- Ga2TeS [P63mc], (0001) in-plane biaxial strain of +0.8%: r2SCAN+D4 cell volume per atom 26.3 Å³/atom
- TaNbSi2C4 [P3m1]: PBEsol formation energy 0.03 eV per atom
- CdBiAs [P3m1]: HSE06 cell volume per atom 26.7 Å³/atom
- NaCdAsO4 [I-4]: r²SCAN mass per unit volume 3.965 g cm⁻³, mean distance to the closest neighbouring atom 1.849 Å, a-axis length 4.926 Å, c lattice constant 9.471 Å, average distance from the Cd site to its 4 nearest neighbors 2.168 Å
- Ca2Ti3O8 [C2/m], at 15 GPa: PBEsol cell volume per atom 11.1 Å³/atom
- Y3AgZn2 [P-3m1]: HSE06 D(E) averaged from about 0.2 eV below to about 0.2 eV above E_F 0.655 states/eV per atom
- WNb2C3 [Cm]: HSE06 D(E) averaged from about 0.2 eV below to about 0.2 eV above E_F 0.449 states/eV per atom
- La4Pd2Zn2BC [I4/mmm]: PBEsol D(E) averaged from about 0.2 eV below to about 0.2 eV above E_F 0.660 states/eV per atom
- Rb2CaPbO4 [P2/m]: r²SCAN conduction-band effective mass 0.36 m0
- RhNi2Al3 [P4/mmm]: PET-OMat-S (machine-learned potential) Hill shear modulus 78.03 GPa, VRH Young's modulus 202.7 GPa, C11 237.3 GPa, C12 124.9 GPa, C13 142.9 GPa, C33 212.9 GPa
- Al6AsPS4 [C2/m], in the Sc6AsPS4 lattice: r²SCAN D(E) averaged from about 0.4 eV below to about 0.4 eV above E_F 0.278 states/eV per atom
- ZrTiSe4 [P2/m]: BEEF-vdW (remark: doubtful: it relaxed to a cell whose proportions differ from the given one's by over 8%) frequency of the lowest Γ-point optical mode (negative values denote imaginary frequencies) -93.32 cm^-1
- CsAgMgTe2 [I-4m2], uniaxially strained by -1.5% along [100]: PBEsol frequency of the lowest Γ-point optical mode (negative values denote imaginary frequencies) 46.11 cm^-1, ε_∞ (isotropic average) 6.380, n_avg (long-wavelength limit, mean over directions) 2.526
- NaAgFeBr4 [P2/m]: HSE06 max. Γ phonon freq. (computed cell) 193.0 cm^-1, largest on-site spin moment 3.709 μ_B, formation energy referenced to the Cmmm phases of Ag2FeBr4 and Na2FeBr4 3.028 meV/atom
- Ca4Bi2O [I4/mmm], +4.5% shear strain between [100] and [001]: PBEsol+D3(BJ) (remark: without LO-TO splitting) highest-frequency Γ mode without LO–TO splitting 345 cm^-1
- BeMg3TeS3 [Cm]: v2-sregTM (remark: doubtful) hole eff. mass (directional harmonic avg.) 0.582 m0
- Y3ScS6 [Cm]: PET-OMAD-S+D3(BJ) (machine-learned potential) formation energy -2.14 eV per atom
- MgCdZn2O4 [I-42m]: SevenNet-l3i5 (machine-learned potential) (remark: without LO-TO splitting) highest-frequency Γ mode without LO–TO splitting 523 cm^-1
- Al2Sn4O11 [P-1]: r2SCAN+D3(BJ) frequency of the lowest Γ-point optical mode (negative values denote imaginary frequencies) 75.69 cm^-1, ε_∞ (isotropic average) 3.527, n_avg (long-wavelength limit, mean over directions) 1.878
- CoPt2Ni [P2/m], +2.4% (001) biaxial strain, out-of-plane dimension fixed: LAK D(E) averaged from about 0.2 eV below to about 0.2 eV above E_F 0.409 states/eV per atom, ⟨v_F⟩ 6.019 10⁵ m/s, spin polarization around the Fermi energy -24.41 %, largest on-site spin moment 2.178 μ_B
- zircon-type ScVO4 [I41/amd], at 8 GPa: PBEsol calculated energy gap 2.66 eV; vs measured: ScVO4 (I41/amd) at ambient pressure: optical gap 3.49 eV (77 K, lowest band of the luminescence excitation spectrum)
- AgCuCdGeSe4 [I-4]: vdW-DF2 formation energy -0.33 eV per atom
- MgHg2Zn5S8 [P3m1]: r²SCAN hole eff. mass (directional harmonic avg.) 0.542 m0
- In7P2As3Sb2 [R3m], uniaxially strained by -2.25% along [1-100]: r2SCAN+SOC calculated energy gap 0.00 eV